Calculated properties

TaZr2Hf3N6 (space group P3m1, #156) by HISS -> density of states within about 0.4 eV of the Fermi energy 0.207 states/eV per atom
Pd5Ni7 (space group Cmmm) by DFT-r2SCAN -> volumetric mass density 10.32 g/cm³, mean distance to the closest neighbouring atom 2.520 angstrom, lattice constant a 5.262 angstrom, b-axis lattice constant 15.81 angstrom, lattice constant c 3.646 angstrom, mean bond length between the Pd site and its 12 nearest neighbours 2.650 angstrom
C2Br3N (space group Cmc21), at 3 GPa by DFT (LDA) -> me* 1.19 m_e
Cr2AgScO8 (space group I-4m2, #119), under an applied pressure of 8 GPa by mBJ -> hole effective mass mh* harmonically averaged over directions 2.131 m_e
ordered Mg0.5Zn1.5PbTe3 (space group Pmm2, #25) by DFT-PBEsol -> formation energy per atom -0.3 eV/atom
C6H3I2NO3 (space group P-1) by optB88-vdW (remark: doubtful: it includes the strain energy of another functional's geometry) -> formation energy per atom -0.2 eV/atom
Cd3Be2SSe4 (space group I-4m2, #119) by PET-MAD-S 1.6 (machine-learned potential) (remark: without LO-TO splitting) -> highest-frequency Γ mode without LO–TO splitting 515 cm⁻¹
PdS6Br2 (space group P-1, #2), under uniaxial strain of +1% in the [001] direction, other dimensions fixed by SOGGA11-X -> calculated energy gap 4.0 eV
Pb7S5Se2 (space group R-3m, #166), under an applied pressure of 4 GPa by DFT-r2SCAN -> calculated Eg (direct) 0.425 eV
NiCo2Fe9 (space group P4/mmm, #123) by DFT-HSE06 -> polycrystalline transverse sound velocity 3.457 km s⁻¹, Debye temperature ΘD from the average sound velocity 499.1 K
cubic antiperovskite Sr3SiO (space group Pm-3m) by DFT-PBEsol -> minimum optical phonon frequency ω_min at the Γ point (imaginary modes negative) 69.92 cm⁻¹
TlHgCsCl6 (space group P312, #149) by DFT-HSE06 -> calculated Eg (direct) 3.428 eV, C11 25.36 GPa, C12 18.88 GPa, C13 9.39 GPa, C33 14.18 GPa, C44 4.74 GPa
β-TaLi3O4 by PBE0 -> calculated Eg (direct) 6.980 eV; vs measured: smallest direct gap 4.85 eV (diffuse reflectance)
KRb2As (space group P63/mmc, #194) by DFT-PBEsol -> formation energy per atom -0.3 eV/atom
Ga2Se2Te (space group I41md, #109), (001) plane strained biaxially by -0.75% by GW (G0W0@HSE06) -> calculated energy gap 3.2 eV
In5N3As2 (space group I4/mmm, #139), under an applied pressure of 9 GPa by DFT-r2SCAN -> (V − V0)/V0 -9.564 %
Ag2SiTe3 (space group Imm2, #44) by DFT-HSE06 -> minimum optical phonon frequency ω_min at the Γ point (imaginary modes negative) 21.95 cm⁻¹
TaNb2SiGe5 (space group C2, #5) by HSE03+SOC -> calculated energy gap 0.0 eV
ordered AlTa0.5Nb0.5O4 (space group Cm, #8) by DFT-r2SCAN -> calculated energy gap 4.1 eV
FePdMn4 (space group Amm2, #38) by BLYP (remark: doubtful) -> density of states within about 0.2 eV of the Fermi energy 1.063 states/eV per atom, spin polarisation of the electronic states near the Fermi level -2.81 %, maximum atom-resolved spin moment 1.904 μ_B
Al4FeMnMo6C4 (space group Cm, #8), under uniaxial strain of +2.4% in the [010] direction, other dimensions fixed by DFT-HSE06 -> density of states within about 0.4 eV of the Fermi energy 0.348 states/eV per atom, spin polarisation of the electronic states near the Fermi level -7.37 %, maximum atom-resolved spin moment 2.712 μ_B
Co8NiPd (space group P3m1) by DFT-PBEsol -> calculated energy gap 0.0 eV
CAtN (space group R3m, #160), in the CIN lattice by HISS+SOC -> calculated energy gap 4.5 eV
Ni3ZnO4 (space group Pm-3n, #223) by DFT-r2SCAN -> volume 9 Å3/atom
chalcopyrite MgSiAs2, [100], [001] shear strain component = +0.75% by PBEsol+D3 -> calculated Eg (direct) 1.252 eV; vs measured: unstrained MgSiAs2 (I-42d): optical gap 1.83 eV (at an unstated temperature)
Ta2CN (space group I41/amd) by DFT-r2SCAN -> volume 11 Å3/atom
Al2CdMn (space group I4/mmm, #139) by PBEsol+DMFT -> highest long-lived on-site d-electron moment in the paramagnetic (PM) phase 2.069 μ_B, maximum instantaneous local moment of a d shell 2.663 μ_B
ordered Mg0.2Cd0.6Zn0.2S0.6Se0.4 (space group P1, #1), ordered, space group P1, 47% unlike pairs by WC (remark: doubtful: it includes the strain energy of another functional's geometry) -> formation energy per atom -0.8 eV/atom
Zn4SSe2Te (space group Pmm2), at 4 GPa by DFT-PBEsol (remark: doubtful: the k-mesh, or the interpolation on it, may be too coarse) -> mean high-frequency relative permittivity 7.567
Ni4PtCoW6 (space group Amm2, #38) by DFT-HSE06 -> calculated energy gap 0.0 eV
AgSb2F12 (space group P-1, #2), (001) plane strained biaxially by -1.6% by r2SCAN+D3(BJ) -> lattice constant a 4.995 angstrom, b-axis lattice constant 5.337 angstrom, lattice constant c 8.693 angstrom, volumetric mass density 4.651 g/cm³, mean distance to the closest neighbouring atom 1.912 angstrom, d_min(Ag–first shell) 2.116 angstrom; vs measured: AgSb2F12 (P-1): a = 5.224, b = 5.467, c = 8.779 Å (single crystal, single-crystal X-ray diffraction, on the paper's own axes)
V2WS4Se2 (space group P-6m2, #187), in the WTa2S4Se2 lattice by mBEEF -> net magnetic moment μ 0.2 μ_B/atom